Computed values

formula	system	method	mean atomic volume [Å³ per atom]	observed
Dion–Jacobson layered perovskite CsLaNb2O7	under uniaxial strain of -2% in the [100] direction	PET-MAD-S 1.6 (machine-learned potential)	16	unstrained CsLaNb2O7 (P4/mmm): volume 15.49 Å³/atom (296 K, diffraction)